Computed values

Task: estimate the PET-OMAD-S (machine-learned potential) result for α-Ge<sub>3</sub>N<sub>4</sub>.
Answer: V/N 12 Å³/atom

Task: estimate the GGA-PBE result for TiSiO<sub>4</sub> [F-43m].
Answer: V/N 21 Å³/atom

Task: estimate the GLLB-SC result for BiSbTe<sub>3</sub> [R3m] (+1.5% shear deformation between [11-20] and [1-100]).
Answer: calculated minimum direct energy gap 0.302 eV

Q: What does SevenNet-l3i5 (machine-learned potential) give for ZnTe?
A: The formation enthalpy is -0.5 eV/atom.
Measurements on it find a formation enthalpy of -120 kJ/mol, or -0.624 eV/atom (zincblende (B3), 298 K).

Task: estimate the HSE result for ZnSnSi2O7 [C2].
Answer: calculated band-gap energy 5.0 eV

Q: What does WC give for HfZr<sub>2</sub>N<sub>3</sub> [P-6m2] (remark: doubtful: it includes the strain energy of another functional's geometry)?
A: The formation enthalpy is -1.9 eV/atom.

Task: estimate the PBE+U result for SrPbZrTiO6 [Pmm2] (remark: doubtful).
Answer: electron effective mass m* 0.82 m_0

Task: estimate the PET-MAD-S 1.6 (machine-learned potential) result for ordered W<sub>0.5</sub>Mo<sub>0.5</sub>N [Pmma] (remark: doubtful: the cells may differ in a second way, such as a distortion that only some of them made, so their differences needn't come from the stated change).
Answer: relative energy vs. Cm ordering 39.29 meV/atom

Task: estimate the GGA-PBEsol result for ordered BaZr<sub>0.5</sub>Ti<sub>0.5</sub>O<sub>3</sub> [P4mm] (-1% (001) biaxial strain).
Answer: calculated band-gap energy 2.3 eV
When unstrained BaZr0.5Ti0.5O3 (alloy, Pm-3m) is measured, the band gap is 3.3 eV (diffuse reflectance).

Q: What does PBE+D4 give for ordered In<sub>0.5</sub>Ga<sub>0.5</sub>Se<sub>0.75</sub>Te<sub>0.25</sub> [P3m1]?
A: The electron effective mass m* is 0.09 m_0.

Task: estimate the PBE+D3(BJ) result for ordered Rb<sub>0.5</sub>K<sub>0.5</sub>H<sub>2</sub>N [Pm] (+1.5% axial strain in the [100] direction).
Answer: calculated band-gap energy 2.4 eV

Task: estimate the SevenNet-l3i5 (machine-learned potential) result for PbSiC<sub>2</sub> [P3m1].
Answer: formation enthalpy 0.8 eV/atom

Task: estimate the PW91 result for NaBiTi<sub>2</sub>O<sub>6</sub> [P4mm] (+0.5% (001) biaxial strain) (remark: doubtful).
Answer: hole effective mass (harmonic mean over directions) 1.578 m_0

Q: What does r²SCAN give for ordered Sn<sub>0.5</sub>Ge<sub>0.5</sub>Se<sub>2</sub> [P2<sub>1</sub>/c] (remark: doubtful: it includes the strain energy of another functional's geometry)?
A: The formation enthalpy is -0.1 eV/atom.

Task: estimate the rev-vdW-DF2 result for TiMoS<sub>3</sub>Se [P3m1] (+1.5% (0001) biaxial strain).
Answer: density of electronic states g(E) within roughly 0.4 eV on either side of the Fermi level 0.286 states/eV per atom, elastic strain energy 5.433 meV/atom and mean biaxial stress (tension positive) 3.152 GPa

Q: What does GGA-PBEsol give for Mg<sub>3</sub>SSe<sub>2</sub> [I-4m2]?
A: The electron effective mass m* is 0.21 m_0.